Cs2MgFeH6 [P-3m1] was studied in DFT-HSE06, where its calculated band gap Eg equals 3.56 eV.

The (010) face of ZrTiPt2Si2 [Pmc21] (7.4 Å film) was studied in PBEsol+DMFT, where its largest persistent d-electron local moment in the paramagnet equals 0.282 μ_B, its highest instantaneous on-site magnetic moment of the d electrons equals 1.646 μ_B and its mass enhancement factor equals 1.133.

Within DFT (LDA), As_S× (6-fold site) in Bi4As2S3 [P-3m1] (36-atom cell, from the pure elements) (remark: doubtful: it includes the strain energy of another functional's geometry) is found to have a formation enthalpy of 1.52 eV.

Within DFT-PBEsol, Rb4IrO4 [C2/m] (remark: without LO-TO splitting) is found to have a highest-frequency Γ mode without LO–TO splitting of 695 cm⁻¹.

Mg3CrN4 [C2/m] was studied in DFT-HSE06, where its V/N equals 11.5 Å^3/atom.

Within WC, the (010) surface of Y6GeTe3Se2 [C2/m] (18.6 Å film) is found to have a density of electronic states g(E) within roughly 0.2 eV on either side of the Fermi level of 0.503 states/eV per atom.

Sb_Bi in YBiO3 [R3c] (1 in 6) was studied in DFT-HSE06, where its calculated max. energy gap near EF equals 4.246 eV and its calculated energy of the lowest unoccupied state relative to the highest occupied state equals 4.246 eV. In experiments on YBiO3 (defective fluorite-type cubic, Fm-3m), the smallest direct gap is 3.6 eV (film, spectroscopic ellipsometry and optical transmission).

Within OFR2, Na4PtO4 [I4/m] (remark: doubtful: a missing or small moment may come from starting with too little spin, or none) is found to have a density of electronic states g(E) within roughly 0.4 eV on either side of the Fermi level of 0.755 states/eV per atom.

A 2D sheet of Pt2STe3 [C2/m] (1 layer) was studied in SevenNet-l3i5 (machine-learned potential) (remark: doubtful: it includes the strain energy of another functional's geometry), where its formation enthalpy equals -0.37 eV atom⁻¹.

A (101)-oriented film of MnFe2Al3 (about 8 Å thick ({310} on the underlying cubic axes), with Cd for the outermost Al) was studied in DFT-HSE06 (remark: doubtful), where its work function Φ equals 4.05 eV.

The (11-20) surface of Ti2RhNiSb2 [R3m] (8.4 Å film) was studied in DFT-PBEsol, where its work function Φ equals 4.30 eV.

Within SCAN+rVV10, TiTa5Pt2 [P-4m2] is found to have a density of electronic states g(E) within roughly 0.4 eV on either side of the Fermi level of 0.762 states/eV per atom.